First-principles data

Tl₃AsS₄ (Pnma) was studied in r2SCAN+rVV10, where its atomic volume equals 27 Å³/atom. In the lab, it shows a volume of 27.39 Å³/atom (diffraction).
francium thallium niobium oxide (Fr₂TlNbO₄) (I4̄) was studied in r2SCAN, where its effective mass of electrons in the (001) plane equals 0.90 m_0 and its electron m* (∥ c) equals 0.38 m_0.